DFT results

Calculations on MnFePt2Ni4 in Pmm2, #25 (biaxial ε_∥ = +1.6%, (001) plane) with BEEF-vdW yield a mean density of states in a window of roughly ±0.2 eV centred on E_F of 0.740 states/eV per atom, a near-E_F spin polarization of -34.52 % and a largest local magnetic moment (spin contribution) of 3.469 Bohr magnetons.

With GGA-PBEsol, we obtain for In5GaSb6 in P3m1 an atomic volume of 34 A^3/atom.

With v2-sregTM, we obtain for GaCoF6 in R-3, #148 ([0001] axis strained uniaxially by +1.5%) (remark: doubtful: the run may have ended in a false, metastable or unconverged electronic or spin state) a mean density of states in a window of roughly ±0.2 eV centred on E_F of 0.637 states/eV per atom.

With r²SCAN, we obtain for Ti6Al2O in P-3m1 an atomic volume of 15 A^3/atom.

With r²SCAN, we obtain for Pb3ZrTiSnO9 in Cm (-1% biaxial strain in the (010) plane) a unit-cell edge length a of 10.05 angstrom, a lattice constant b of 5.767 angstrom, a unit-cell edge length c of 7.015 angstrom, a mass density of 8.365 g/cm³, an average nearest-neighbour interatomic distance of 2.070 angstrom and a minimum distance from Sn to its nearest neighbors of 2.005 angstrom.

With rev-vdW-DF2, we obtain for TlGaSTe in P3m1, #156 a formation energy from the elements of -0.2 eV/atom.

With HSE06+D3, we obtain for C7H9N in Fdd2, #43 an atomic volume of 9 A^3/atom. Experimentally, it has a volume of 9.48 Å³/atom (120 K, diffraction).

With r²SCAN, we obtain for Sr2NiSeO6 in I4/m, #87 (remark: not the ground state) a largest local magnetic moment (spin contribution) of 1.675 Bohr magnetons.